Simulation summary

cubic perovskite BaZrO$_3$
functional: BLYP
lattice constant a: 4.270 Å
experimental value: a = 4.193 Å (cubic perovskite)

columbite-type CaNb$_2$O$_6$
functional: B3LYP
volume: 13 Å³ per atom
experimental value: volume = 12.41 Å³/atom (diffraction)

Y$_5$Pb$_3$ (P6$_3$/mcm)
functional: HSE
net moment: 0.0 μB per atom

tetrahedrite Cu$_{12}$Sb$_4$S$_{13}$
functional: r²SCAN+D4
calculated band gap: 0.0 eV

A15 Nb$_3$Ge
functional: HSE
net moment: 0.2 μB per atom

defect chalcopyrite CdIn$_2$Te$_4$, on the r2SCAN+rVV10 structure
functional: HSE
calculated band gap: 1.6 eV
experimental value: band gap = 1.27 eV (optical absorption)

LiClO4 (Pnma)
functional: B3LYP
volume: 13 Å³ per atom
experimental value: volume = 11.91 Å³/atom (173 K, diffraction)

Sr-åkermanite (Sr$_2$MgSi$_2$O$_7$)
functional: B3LYP
energy of formation: -3.3 eV per atom
experimental value: formation enthalpy = -921.74 kcal/mol, or -3.3309 eV/atom (298 K)